DFT (PBEsol) gives Fe$_2$PtMn$_9$ (P4/mmm, no. 123) (remark: doubtful: it includes the strain energy of another functional's geometry) a formation enthalpy of 0.0 eV atom⁻¹.
DFT-LDA predicts that ordered CdS$_{0.5}$Te$_{0.5}$ (P3m1, no. 156) (remark: without LO-TO splitting) has an ω$_{max}$(Γ) of 266 cm-1.
HSE06@PBE predicts that cubic CsPbF3 (Pm-3m) (-0.75% biaxial strain in the (001) plane) has a computed band gap E$_g$ of 3.5 eV.
DFT (r2SCAN) predicts that Hf$_2$ZrSiO$_8$ (I$\bar{4}$m2, no. 119) (ε$_{biax}$ = -0.75% in the (001) plane) has a m$_e$* of 0.61 mₑ.
DFT (PBEsol) predicts that PdO (P4$_2$/mmc, no. 131) (fixed NiO cell) has an electronic density of states near the Fermi level (within about 0.2 eV) of 0.103 states/eV per atom.
HSE06@PBE gives ordered ZnS$_{0.625}$Se$_{0.375}$ (P3m1, no. 156) (under uniaxial strain of +1% in the [1$\bar{1}$00] direction) a computed direct band gap of 2.459 eV.
SevenNet-l3i5 (machine-learned potential) gives HfW$_3$Mo$_2$N$_6$ (C2/m, no. 12) a cell volume per atom of 11 A^3/atom.
DFT (PBEsol) gives NaReO$_4$ (I4$_1$/a, no. 88) a unit-cell parameter a of 5.383 angstrom, a unit-cell parameter c of 11.55 angstrom, a ρ of 5.424 g/cm³, a mean nearest-neighbor separation of 1.875 angstrom, a d$_{min}$(O–first shell) of 1.751 angstrom and a first-shell O bond distance (max.) of 1.751 angstrom. When it is measured, a = 5.36, c = 11.72 Å (scheelite type) and the density is 5.24 g/cm³.
MACE-MPA-0 (machine-learned potential) predicts that TaAl (Pm$\bar{3}$m, no. 221) has a cell volume per atom of 17 A^3/atom.
PBE+D3(BJ) predicts that ordered HfS$_{1.2}$Se$_{0.8}$ (P$\bar{3}$m1, no. 164) (ordered P$\bar{3}$m1 structure with 10% unlike-atom pairs) has a ρ of 6.865 g/cm³, a mean nearest-neighbor separation of 2.592 angstrom, a unit-cell parameter a of 3.650 angstrom and a unit-cell parameter c of 29.37 angstrom.
Stillinger-Weber (force field) gives sphalerite ZnSe (+2.4% strain along [110], no Poisson relaxation) an E$_{strained}$ − E$_{unstrained}$ of 4.323 meV atom⁻¹ and a uniaxial stress (tension positive) of 2.599 GPa.
DFT (PBEsol) gives alpha-berlinite AlPO$_4$ (under uniaxial strain of -1.5% in the [11$\bar{2}$0] direction) a unit-cell parameter a of 4.979 angstrom, a unit-cell parameter c of 11.04 angstrom, a ρ of 2.585 g/cm³, a mean nearest-neighbor separation of 1.569 angstrom, a d$_{min}$(P–first shell) of 1.533 angstrom and a first-shell P bond distance (max.) of 1.537 angstrom. When unstrained AlPO4 (berlinite (α-quartz type), P3121) is measured, a = 4.942, c = 10.97 Å (298 K, X-ray diffraction). When unstrained AlPO4 (berlinite, P3121) is measured, the density is 2.56 g/cm³.
PET-OMat-S (machine-learned potential) gives Pd$_3$CuSn$_4$ (P$\bar{3}$m1, no. 164) a second-order elastic constant C$_{44}$ of 47.42 GPa, a Poisson's ratio (Hill) of 0.396, a longitudinal sound speed in the polycrystalline material of 3.628 km/s, a polycrystalline shear wave velocity of 1.505 km/s and a Debye temperature Θ$_D$ from the average sound velocity of 185.6 K.
DFT (PBE) predicts that GaAl$_2$N$_2$As (P3m1, no. 156) has a B$_0$ of 106 GPa.
DFT-LDA predicts that hexagonal diamond Si has a cell volume per atom of 20 A^3/atom. Experimentally, Si (Fd-3m) has a volume of 20.02 Å³/atom (298 K, diffraction).
DFT (PBEsol) predicts that Ta$_8$CN$_7$ (Pm, no. 6) (under uniaxial strain of +3% in the [100] direction) has an electronic density of states near the Fermi level (within about 0.4 eV) of 0.307 states/eV per atom, an E$_{strained}$ − E$_{unstrained}$ of 8.325 meV atom⁻¹ and a uniaxial stress (tension positive) of 6.755 GPa.
GW (G₀W₀@PBE) gives wurtzite AlN (under uniaxial strain of -1.5% in the [11$\bar{2}$0] direction) a computed band gap E$_g$ of 5.6 eV. As measured, unstrained AlN (P63mc) has a band gap of 6.28 eV.
DFT (PBEsol) gives SnSi2O6 (C222) (remark: doubtful) a computed direct band gap of 3.276 eV.
DFT (r2SCAN) predicts that TmCd (Pm$\bar{3}$m, no. 221) (remark: doubtful: the average over energy may be far from the value at the Fermi level itself, and can even change the other way) has an electronic density of states near the Fermi level (within about 0.2 eV) of 3.981 states/eV per atom, a Fermi-surface average of v$_F$ of 1.085 10⁵ m/s and a spin polarization around the Fermi energy of -86.66 %.
r²SCAN+rVV10 gives SnSi5 (P21/m) (+2% biaxial strain in the (001) plane) a cell volume per atom of 23 A^3/atom.
hybrid DFT (HSE06) gives GeSb$_2$Te$_4$ (I$\bar{4}$m2, no. 119) (2 GPa) a computed band gap E$_g$ of 0.0 eV.
r²SCAN+D3(BJ)-ATM gives ordered Hf$_{0.5}$Zr$_{0.25}$Ti$_{0.25}$O$_2$ (R3m, no. 160) a computed direct band gap of 2.421 eV.
DFT-LDA gives ordered ZnS$_{0.6}$Se$_{0.4}$ (R3m, no. 160) (under uniaxial strain of +2.4% in the [1$\bar{1}$00] direction) a unit-cell parameter a of 3.885 angstrom, a unit-cell parameter c of 46.77 angstrom, a ρ of 4.814 g/cm³, a mean nearest-neighbor separation of 2.331 angstrom, a d$_{min}$(Se–first shell) of 2.385 angstrom and a first-shell Se bond distance (max.) of 2.417 angstrom.
PBE+D3(BJ) gives ordered Mo$_{0.25}$W$_{0.75}$Te$_2$ (Pm, no. 6) a d$_{min}$(Te–first shell) of 2.708 angstrom and a first-shell Te bond distance (max.) of 2.819 angstrom.
HSE06@PBE gives RbH$_8$InN$_4$ (P4/n, no. 85) a computed band gap E$_g$ of 3.8 eV.
DFT (PBE) gives ordered SnS$_{0.8}$Se$_{0.2}$ (Immm, no. 71) a ρ of 5.207 g/cm³, a mean nearest-neighbor separation of 2.922 angstrom, a unit-cell parameter a of 4.162 angstrom, a lattice parameter b of 5.897 angstrom, a unit-cell parameter c of 20.81 angstrom and a Sn-site bond length averaged over the 6 nearest neighbours of 2.945 angstrom.
PET-OMat-S (machine-learned potential) predicts that MnMoO$_4$ (Cmmm, no. 65) (ε$_{biax}$ = +1% in the (010) plane) (remark: doubtful: it relaxed to a cell whose proportions differ from the given one's by over 8%) has a cell volume per atom of 11 A^3/atom. Measurements on unstrained MnMoO4 (C2/m) find a volume of 14.23 Å³/atom (diffraction).
DFT-LDA predicts that ZrCoSi$_2$ (P4/mmm, no. 123) has an electronic density of states near the Fermi level (within about 0.2 eV) of 0.640 states/eV per atom and a Fermi-surface average of v$_F$ of 3.890 10⁵ m/s.
PET-OMat-S (machine-learned potential) gives TiMo$_2$Ni$_9$ (R3m, no. 160) a second-order elastic constant C$_{44}$ of 66.88 GPa.
DFT-LDA predicts that WCu (R$\bar{3}$m, no. 166) (fixed TiCu cell) has an electronic density of states near the Fermi level (within about 0.2 eV) of 0.565 states/eV per atom and a Fermi-surface average of v$_F$ of 6.248 10⁵ m/s.
PET-OMat-S (machine-learned potential) predicts that Pb$_3$Si$_3$N$_8$ (P$\bar{6}$, no. 174) has a cell volume per atom of 14 A^3/atom.
r²SCAN+D3(BJ) gives ordered In$_{0.5}$Ga$_{0.5}$Te (R3m, no. 160) a computed direct band gap of 0.602 eV.